DFT results

| compound | symmetry | experimental value | theory | remark | formation energy per atom [eV atom⁻¹] |
|---|---|---|---|---|---|
| Mn<sub>2</sub>FeNi<sub>9</sub> | P4/mmm, #123 | - | SevenNet-0 (machine-learned potential) | - | -0.06 |
| CaCdZnS<sub>3</sub> | P3m1, #156 | - | MACE-MPA-0 (machine-learned potential) | - | -1.05 |
| orthorhombic barium orthosilicate | - | formation enthalpy -2287.8 kJ/mol, or -3.3874 eV/atom (298 K) | DFT-r2SCAN | - | -3.26 |
| TiCu | R-3m, #166 | TiCu (P4/nmm): formation enthalpy -19.2 kJ/mol, or -0.0995 eV/atom (powder, high-temperature calorimetry) | DFT-r2SCAN | doubtful: it includes the strain energy of another functional's geometry | 0.16 |
| Y<sub>2</sub>Sc<sub>3</sub>N<sub>5</sub> | R-3m, #166 | - | DFT-PBEsol | - | -1.96 |
| ordered SnS<sub>0.5</sub>Se<sub>0.5</sub> | Pmn2<sub>1</sub>, #31 | - | rVV10 | - | -0.54 |
| Ti<sub>3</sub>Mo<sub>3</sub>C<sub>2</sub>N<sub>4</sub> | P-3m1, #164 | - | r2SCAN+D3(BJ)-ATM | - | -0.73 |
| Ga<sub>2</sub>NP | P3m1, #156 | - | DFT-PBEsol | - | -0.27 |
| BaAl<sub>2</sub>SnO<sub>6</sub> | P4/mmm, #123 | - | DFT-PBEsol | - | -2.35 |
| NaAgCl<sub>2</sub> | R3m, #160 | - | r2SCAN+D3(BJ) | doubtful: it includes the strain energy of another functional's geometry | -1.29 |
| ordered GaSe<sub>0.75</sub>S<sub>0.25</sub> | P3m1, #156 | - | DFT (LDA) | - | -0.61 |
| SnWS<sub>3</sub>Se | P3m1, #156 | - | rev-vdW-DF2 | - | -0.42 |
| ZrTiSe<sub>2</sub>Te<sub>2</sub> | P2/m, #10 | - | DFT (LDA) | doubtful: it includes the strain energy of another functional's geometry | -1.01 |
| Ba2PbHfO6 | P4/mmm | - | DFT-PBE | - | -2.52 |
| TiSnSi<sub>2</sub>O<sub>8</sub> | Immm, #71 | - | DFT-PBE | - | -2.26 |
| WMoSSe<sub>3</sub> | P3m1, #156 | - | DFT (LDA) | doubtful: it includes the strain energy of another functional's geometry | -0.75 |
| Hg6S3Se2Te | P3m1 | - | rev-vdW-DF2 | - | -0.15 |
| ordered Ta<sub>0.6</sub>Nb<sub>0.4</sub>C | C2/m, #12 | - | DFT-r2SCAN | - | -0.72 |
| InCoF4 | P21/c | - | PBE+U | - | -2.34 |
| CdGePCl | P3m1, #156 | - | rev-vdW-DF2 | - | -0.05 |
| HfZr<sub>2</sub>TiSi<sub>4</sub> | Pmm2, #25 | - | WC | doubtful: it includes the strain energy of another functional's geometry | -0.58 |
| GaInO<sub>3</sub> | C2/m, #12 | - | DFT-PBEsol | - | -1.69 |
| ordered Ta<sub>0.5</sub>Nb<sub>0.5</sub>N | Imm2, #44 | - | DFT-r2SCAN | doubtful: it includes the strain energy of another functional's geometry | -1.25 |
| Lu<sub>2</sub>Ga<sub>2</sub>AlN<sub>5</sub> | I4mm, #107 | - | MACE-MPA-0 (machine-learned potential) | - | -0.93 |